Calculated properties

compound & symmetry & theory & volume [Å³/atom] & experiment \\
\hline
FeNi & R-3m, rhombohedral & r2SCAN & 11.2 & FeNi (P4/mmm): volume = 11.49 Å³/atom (diffraction) \\